Crystal; Space group; System; Functional; Calculated smallest direct gap [eV]; measured
K2MgSnTe4; I-42m; (100) surface, 4.3 Å film; HSE06 hybrid DFT; 2.514; -
Ca2V2O7; C2/m; (110) surface, 11.2 Å film; r2SCAN meta-GGA; 3.684; bulk Ca2V2O7 (P-1): band gap = 2.67 eV (powder, UV-visible absorption edge)
rock-salt sodium hydride; -; (001) surface plane, 9.6-Å-thick slab; HSE06@PBE; 4.948; -
Mg2Zn3S4Se; I-4m2; (100) surface, 7.8 Å film; r2SCAN+D3(BJ); 2.938; -
ordered Hf0.5Ti0.5Se2; Imma; (110) surface plane, 7.7-Å-thick slab; HISS; 1.137; -
Ga4BP5; R3m; -; HISS; 1.828; -
B5As3Sb2; C2; (100) surface, 11.7 Å film; r2SCAN meta-GGA; 0.372; -
Sr2ScSbO6; P2_1/c; (010) surface plane, 8.5-Å-thick slab; HSE12s; 4.071; -
Li2SrAsH; Cmcm; (100) surface plane, 4.2-Å-thick slab; HSE06 hybrid DFT; 2.086; -
YCuSe2; P3m1; -; r2SCAN-L; 1.677; -
KHBr2; I4/mcm; (100) surface plane, 3.6-Å-thick slab; HISS+SOC; 6.186; -
Mg2CdO3; Cc; (010) surface plane, 10.1-Å-thick slab; HSE06 hybrid DFT; 3.353; -
Cu2ZrS3; C2/m; (001) surface, 12.8 Å film; r2SCAN meta-GGA; 0.619; -
ScCuO2; -; (11-20) film, ca. 10 Å thick; HSE06 hybrid DFT; 3.580; -
Pb3SSe2; P21/m; -; HSEsol; 0.729; -
ordered Cd0.6Zn0.4S0.6Te0.4; I-4m2; (100) surface plane, 8.4-Å-thick slab; DFT-LDA; 0.999; -
SrSiAs2; -; (110) film, ~10 Å thick, indexed on the ordered crystal's axes, outermost As replaced by P; HSE06 hybrid DFT; 2.034; -
NaLaSe2; R-3m; (11-20) surface plane, 13.0-Å-thick slab; DFT-LDA; 1.771; -
Ag2AlBO4; I-4; (100) surface, 7.2 Å film; HSE12s; 2.985; -
Cs2TeO2F4; C2/m; (010) surface, 12.5 Å film; HSE12s; 5.518; -
Ga3P2As; Cc; -; r2SCAN+D4; 1.824; -
calcium peroxide (CaO2); Pna2_1; (100) surface plane, 14.0-Å-thick slab; HSEsol; 3.995; -
ilmenite-type zinc metastannate; R-3; (11-20) surface plane, 5.3-Å-thick slab; r2SCAN meta-GGA; 2.019; bulk ZnSnO3 (R-3): band gap = 3.7 eV (powder, optical absorption)
ordered Cs0.5Na2.5Bi; P3m1; (11-20) surface plane, 5.4-Å-thick slab; HSE06 hybrid DFT; 0.485; -
ordered Cd0.75Hg0.25Se0.25Te0.75; Cm; (010) surface plane, 6.8-Å-thick slab; r2SCAN meta-GGA; 1.552; -
CdHgSSe; Pmn21; (100) surface, 4.2 Å film; HSE06 hybrid DFT; 2.655; -
AgSnCl3; R-3; (10-10) surface, 4.1 Å film; HSE06 hybrid DFT; 4.225; -
SrO2; Immm; (100) surface, 18.9 Å film; HISS; 4.126; -
BaThSb2; R-3m; (11-20) surface, 9.2 Å film; HSE06 hybrid DFT; 0.876; -
calcium hexafluorotitanate (CaTiF6); C2/m; (100) surface plane, 12.3-Å-thick slab; SCAN+rVV10; 5.206; -
RbAlPH; P6_3mc; -; DFT (PBEsol); 2.528; -
MgZn4O5; Immm; (010) surface, 8.5 Å film; HISS; 3.733; Zn0.8Mg0.2O (alloy, Fm-3m): smallest direct gap = 4.73 eV (film, abstract says band gap)